DFT results

CuAgHgSiS4 (I-4)
functional: HSE12s
computed electronic band gap: 1.74 eV

ordered MgGa0.5Al1.5O4 (R3m, No. 160), (10-10)-plane biaxial strain: +2.4%, cell clamped out of plane
functional: DFT-HSE06
computed electronic band gap: 4.92 eV

Ni4Cd3Al (I4/mmm, No. 139), constrained to the Pd4Cd3Al lattice
functional: DFT-r2SCAN
elastic modulus C33: 64.22 GPa
elastic modulus C44: 35.59 GPa
shear sound speed (polycrystalline): 1.611 km s⁻¹
elastic-constant Debye temperature T_D: 212.5 K

NbPtS2TeSe (P1), P1 order with 80% unlike pairs
functional: DFT (LDA)
density of states N(E) averaged over approximately E_F ± 0.4 eV: 0.494 states/eV per atom

NaBaAgGeS4 (I-4), on the lattice of NaBaAgSnS4
functional: DFT-HSE06
average electron effective mass: 0.29 m₀

CS2 (Pnma, No. 62), P = 1.5 GPa
functional: r²SCAN+D3(BJ)
remark: without LO-TO splitting
highest Γ-point phonon frequency: 1571 cm-1
experimental value: CS2 (Cmce) at ambient pressure: highest zone-centre phonon 1530 cm⁻¹ (ATR infrared)

CoPd4In3 (P2/m, No. 10), -0.8% (001) biaxial strain
functional: DFT-r2SCAN
computed electronic band gap: 0.00 eV

PbHfO3 (P4mm, No. 99)
functional: optB86b-vdW
atomic volume: 14.2 Å³ per atom
experimental value: PbHfO3 (Pbam): volume 14.10 Å³/atom (100 K, diffraction)